DFT results

r2SCAN, against HSE06's band edges run on Al₄As₃P (#156), H interstitial finished: defect's donor level, below the conduction-band bottom = 1.38 eV, interstitial hydrogen's acceptor level above the valence-band top = 0.97 eV, defect's deepest level, from the nearer band edge = 0.97 eV
r2SCAN meta-GGA run on ZnMo6S8 (P1) finished: volume = 18.4 Å³ per atom
HSE06 hybrid DFT run on WO2Cl2 (Cc) finished: calculated least direct gap = 3.19 eV [experimental value: band gap 2.8 eV (UV-vis diffuse reflectance)]
r2SCAN+rVV10 run on ZnNiSb₂F₁₆ (#2) finished: volume = 14.4 Å³ per atom
r2SCAN+rVV10 run on PbThF₆ (#187) finished: net moment = 0.00 μB per atom
rev-vdW-DF2 run on Ca4PbI4 (C2/m), (101) surface finished: surface energy = 0.20 J/m²
VASP (r2SCAN) run on InP doped with cadmium to 1×10¹⁶ cm⁻³ and strained by +0.6% finished: binding energy = 42.1 meV, rms radius = 2.42 nm, freeze-out temperature = 107 K
Our DFT code (PBEsol) run on Si: the Si(001) surface with 1 B, 2 P and 1 H added, structure 729df7 finished: energy from the start = -1.71 eV
r2SCAN meta-GGA run on BaCdZnO₃ (#44) finished: energy of formation = -1.87 eV per atom
HSE06 hybrid DFT run on PbSbO₂I (#107) finished: calculated band gap = 2.21 eV [experimental value: PbSbO2I (alloy, I4/mmm): band gap 2.48 eV (UV/Vis diffuse reflectance)]
r2SCAN meta-GGA run on Ag2Si2O5 (Pc) finished: energy of formation = -2.03 eV per atom
r2SCAN+rVV10 run on Hf₂Tl₂C (#164) finished: density = 13.59 g/cm³, cohesive energy = 5.63 eV/atom, states at Fermi level = 0.33 per eV per atom